In2Co3 (No. 123) / r2SCAN / mean distance to the closest neighbouring atom: 2.622 angstrom / length of lattice vector a: 3.053 angstrom / c: 15.39 angstrom / average In-site bond length (8 nearest neighbors): 2.694 angstrom
RuFeO3 (R3c) / PBEsol / net spin moment: 0.73 μB/atom
SrSbAsO6 (P312) / WC / computed band gap E_g: 3.23 eV
A15 V3Ge (Pm-3n), +3% uniaxial strain along [110] / HSE06 / computed band gap E_g: 0.00 eV; vs experiment: unstrained V3Ge (A15, Pm-3n): band gap = 0 eV (a metal, no gap)
Sn3Ge (No. 122) / rMS-RPBEl / mean atomic volume: 25.2 Å^3/atom
ZrFe4Hf (No. 216), +2% uniaxial strain along [001], other dimensions held / PBEsol / net spin moment: 1.00 μB/atom
CrInCs2Cl6 (No. 225) / PBEsol+DMFT (remark: not the ground state) / largest paramagnetic-state d-shell local moment at long times: 3.151 μB / maximum equal-time d-shell moment: 3.312 μB
2H beta-CuCNS, -1.5% uniaxial strain along [11-20] / HSE06 / computed E_g^dir: 3.553 eV / strain energy per atom: 0.451 meV per atom / tension-positive uniaxial stress: -0.489 GPa; vs experiment: CuCNS (rhombohedral beta-CuCNS, R3m): smallest direct gap = 3.84 eV (film, UV-vis absorption)
CuSrBr4 (No. 140) / TASK / maximum site-projected spin moment: 0.497 μB
AgTiHf (No. 107) / LDA / average DOS within approximately ±0.2 eV of the Fermi level: 0.546 states/eV per atom / mean carrier speed at the Fermi energy: 3.832 10⁵ m/s
Pt5Cu (P-62m), +3.6% shear strain between [0001] and [1-100] / r²SCAN+SOC / computed band gap E_g: 0.00 eV
W4N3 (No. 65) / HSE06 / average DOS within approximately ±0.2 eV of the Fermi level: 0.234 states/eV per atom
MoAg4 (I4/mmm) / PBEsol / mean atomic volume: 16.2 Å^3/atom
Al5P2As3 (No. 119), at 2 GPa / mBJ / computed E_g^dir: 2.238 eV
Cu2Sb-type AlMnGe / WC / net spin moment: 0.58 μB/atom; vs experiment: saturation moment per atom = 0.567 μB (Cu2Sb type, spontaneous moment)
Al4Ni2IrPt (No. 25) / PBEsol / mean atomic volume: 12.9 Å^3/atom
HfZrSr2O6 (No. 225) / LDA+U (remark: doubtful) / directionally averaged hole effective mass (harmonic mean): 1.199 m_0
ZnNa4As2 (No. 166) / HSE12 / computed E_g^dir: 1.577 eV
GeSb2S4 (No. 160) / rev-vdW-DF2 / energy relative to the I-4m2 phase: -53.52 meV per atom
TaMg2N3 (No. 64) / PET-OMat-S (machine-learned potential) / mean atomic volume: 13.1 Å^3/atom
GaHg2AuTe4 (No. 82) / PBEsol / formation energy from the elements: -0.16 eV per atom
Al5Sn3 (P4/mmm) / PBEsol / average DOS within approximately ±0.2 eV of the Fermi level: 0.440 states/eV per atom
TiNi3Si2 (P-6m2) / r2SCAN / net spin moment: 0.11 μB/atom
Al4Fe5Cr (No. 123), +2.25% uniaxial strain along [001] / MACE-MPA-0 (machine-learned potential) / strain energy per atom: 2.138 meV per atom / tension-positive uniaxial stress: 2.415 GPa